DFT results

We ran DFT-r2SCAN on YLaO3 (space group P3m1) ((0001) biaxial strain, ε = -1.5%) and found that its volume is 14.8 Å³ per atom.

When Ni2Sc (Fd-3m) is measured, the volume is 13.72 Å³/atom (diffraction). We ran HSE12s on cubic Laves phase Ni2Sc and found that its volume is 13.4 Å³ per atom.

When ScCo3B (space group Pm-3m) is calculated with MACE-MPA-0 (machine-learned potential), the volume is 11.6 Å³ per atom.

We ran HSE12 on CoMn (space group Pmma) (pressure: 2 GPa) and found that its volume is 9.7 Å³ per atom.

When Ac4AsPH4Br2 (space group C2/m) is calculated with DFT-r2SCAN, the volume is 22.9 Å³ per atom.

We ran SCAN on ScAlN2 (space group P-4m2) (+2% biaxial strain in the (001) plane) and found that its volume is 12.5 Å³ per atom.

We ran DFT-r2SCAN on TiV5 (space group P2/m) and found that its volume is 13.9 Å³ per atom.

We ran DFT-PBEsol on Ag2Tl2SeTe (space group P-6m2) and found that its volume is 26.7 Å³ per atom.

When AlGaNSb (space group Cc) is calculated with DFT-PBEsol, the volume is 17.8 Å³ per atom.

When Ti4Cu (space group I4/mmm) is calculated with SevenNet-l3i5 (machine-learned potential), the volume is 16.3 Å³ per atom.

When YScAg4 (space group C2/m) (+1% biaxial strain in the (010) plane) is calculated with SevenNet-0 (machine-learned potential), the volume is 20.7 Å³ per atom.

When Pb2Ge3 (space group Imma) is calculated with DFT (LDA), the volume is 27.8 Å³ per atom.

Experiment gives unstrained CeO2 (Fm-3m) a volume of 13.18 Å³/atom (298 K, diffraction). When ceria (CeO2) (space group Fm-3m) (uniaxially strained by -0.75% along [001]) is calculated with revTPSS, the volume is 13.3 Å³ per atom.

We ran MACE-MPA-0 (machine-learned potential) on Au6LiAg (space group Cmmm) (-1.5% uniaxial strain along [010]) and found that its volume is 17.6 Å³ per atom.

When KCsS (space group F-43m) is calculated with DFT-r2SCAN, the volume is 40.3 Å³ per atom.

When tetragonal Mn3Ge (space group I4/mmm) is calculated with DFT-r2SCAN (remark: not the ground state; doubtful), the volume is 12.4 Å³ per atom.

When Li2TeI6 (space group P-31m) is calculated with DFT (LDA), the volume is 32.0 Å³ per atom.

We ran DFT-HSE06 on Nb2TiBaO8 (space group P-3m1) and found that its volume is 17.0 Å³ per atom.

When HgNaCsSe2 (space group I-4m2) is calculated with DFT-PBEsol, the volume is 29.6 Å³ per atom.

When GeSe2 (space group I-42d) is calculated with PET-MAD-S 1.6+D3(BJ) (machine-learned potential), the volume is 26.9 Å³ per atom.

We ran r2SCAN+rVV10 on ZrV2S4Se2 (space group P-3m1) (-0.75% biaxial strain in the (0001) plane) and found that its volume is 20.2 Å³ per atom.

Experimentally, SiC (P3m1) has a volume of 10.34 Å³/atom (diffraction). We ran non-SCC DFTB (tight binding) on 15R-SiC (space group R3m) and found that its volume is 10.5 Å³ per atom.

We ran HISS on SnBe2GeP2As2 (space group C2) and found that its volume is 19.5 Å³ per atom.

We ran SOGGA11 on Rh2TiHfAs2 (space group P-4m2) and found that its volume is 17.9 Å³ per atom.